Benchmark for C9H11IO3 (P-1)

Volume
- calculated, r²SCAN+rVV10: 9.83 Å³/atom
- experiment: 10.49 Å³/atom (295 K, diffraction)